Simulation summary

Calculations on BaClLaS₂ (#62) with r²SCAN+rVV10 yield an enthalpy of formation of -2.6 eV/atom. With HSE, we obtain for BaSrPb (Pnma) a calculated smallest direct band-gap energy E_g,dir of 0.43 eV. With r²SCAN, we obtain for B₂Be₃Ga₂S₉ (#9) an enthalpy of formation of -0.8 eV/atom. With r²SCAN, we obtain for Nb₂Os₃Y (#123) a calculated band gap E_g of 0.0 eV. Calculations on PbAu2O4 (I41/a) with r²SCAN+rVV10 yield a magnetization M of 0.0 μB per atom. With r²SCAN, we obtain for AuRb₂Sn (#63) a density of 4.85 g cm⁻³, a decomposition energy (negative if stable) of 138 meV/atom, an E_coh per atom of 2.26 eV/atom and an electronic density of states at the Fermi level N(E_F) of 0.57 per eV per atom. Calculations on BC₈N (#6) with r²SCAN+rVV10 yield an enthalpy of formation of -0.3 eV/atom. With r²SCAN+rVV10, we obtain for Cl₃Zr (#63) a magnetization M of 0.0 μB per atom. With GGA-PBE, we obtain for BeZr₂ (#139) an enthalpy of formation of 0.0 eV/atom. Calculations on Ag₃IrRh₈Zn₁₂ (#123) with r²SCAN yield a magnetization M of 0.0 μB per atom. Calculations on BeCa₂N₄Os (#82) (non-spin-polarized) with r²SCAN+rVV10 yield a density of 5.69 g cm⁻³, an E_coh per atom of 5.17 eV/atom and an electronic density of states at the Fermi level N(E_F) of 0.035 per eV per atom. With GGA-PBE, we obtain for BaPbF6 (R-3m) a calculated band gap E_g of 2.9 eV. With r²SCAN, we obtain for CuScSi₂ (#129) a modulus of rigidity (G) of 67 GPa and an E of 164 GPa. With a learned potential, quasi-harmonic to first order, on a structure that the potential relaxed and DFT didn't, we obtain for CuLuO₈W₂ (#2) an average linear thermal expansion coefficient at 300 K (machine-learning potential) of 2.2 ×10⁻⁶ K⁻¹, an average coefficient of linear thermal expansion between 300 and 1000 K from a machine-learned interatomic potential of 3.1 ×10⁻⁶ K⁻¹, an average Grüneisen parameter at 300 K from a machine-learning potential of 0.25 and a constant-volume temperature derivative of pressure at 300 K from a machine-learned force field of 0.62 MPa/K. Calculations on F₇K₃Th (#127) with r²SCAN yield an average volume per atom of 19 Å³ per atom. Calculations on Ag₂Se (#216) with GGA-PBE yield an average volume per atom of 104 Å³ per atom. In the lab, Ag2Se (P212121) shows a volume of 19.80 Å³/atom (diffraction). Calculations on LiNi₄O₅ (#87) (element: Li) with r²SCAN+U yield a binding energy averaged over all Li atoms in the crystal of 4.29 eV/atom, a V_avg for 100% Li extraction of 4.29 V, a Li-induced volumetric strain with respect to the empty framework of 3.0 %, a decomposition energy after full lithium extraction (negative if stable) of 101 meV/atom and a voltage averaged over the extraction of all lithium of 4.29 V. With GGA-PBE, we obtain for SiTa₂ (#140) a magnetization M of 0.0 μB per atom. With GGA-PBE, we obtain for RbNaFe2O4 (Pc) a calculated smallest direct band-gap energy E_g,dir of 1.56 eV. With r²SCAN, we obtain for NiO₆Pr₂Ti (#14) an enthalpy of formation of -3.1 eV/atom. With GGA-PBE, we obtain for GeScTi (#139) an average volume per atom of 19 Å³ per atom. With r²SCAN, we obtain for C₅Ti₂W₃ (#187) (non-spin-polarized) a modulus of rigidity (G) of 247 GPa and an E of 599 GPa. Calculations on TmAgTe2 (R-3m) (element: Ag) with PBEsol, harmonic yield a lowest Γ-point optical phonon frequency (PBEsol, negative if imaginary) of 49 cm-1, a PBEsol maximum zone-center phonon frequency without the nonanalytic term of 131 cm-1, a lowest cell-doubling zone-boundary phonon frequency from PBEsol (imaginary frequencies given as negative) of -40 cm-1, a most negative phonon frequency (PBEsol, 0 if no imaginary modes) of -40 cm-1 and a highest phonon frequency calculated with PBEsol of 153 cm-1. Calculations on BaCuFS (#63) with r²SCANh yield a magnetization M of 0.0 μB per atom. With r²SCAN, we obtain for LiBaP7 (P-1) a magnetization M of 0.0 μB per atom. With r²SCAN, we obtain for ordered Ga₀.₅Al₀.₅F₂ (#63) an enthalpy of formation of -3.1 eV/atom. Calculations on AuK₅Sb₂ (#166) with r²SCAN yield a density of 3.60 g cm⁻³, a decomposition energy (negative if stable) of -17 meV/atom and an E_coh per atom of 2.20 eV/atom. With HSE, we obtain for alpha-MoO₃ (#62) a calculated smallest direct band-gap energy E_g,dir of 4.27 eV. In experiments on MoO3 (orthorhombic alpha-MoO3, Pnma), the smallest direct gap is 3.2 eV (nanostructure, diffuse reflectance spectroscopy). With r²SCAN, we obtain for KTa(BO3)2 (R-3) a bulk modulus B of 59 GPa. Calculations on La2CdAl3 (P6/mmm) with r²SCAN yield a magnetization M of 0.0 μB per atom. With HSE, we obtain for Pb2ZrTiO6 (P4mm) a magnetization M of 0.0 μB per atom. With r²SCAN, we obtain for BaFeLiTe₃ (#63) an average volume per atom of 31 Å³ per atom.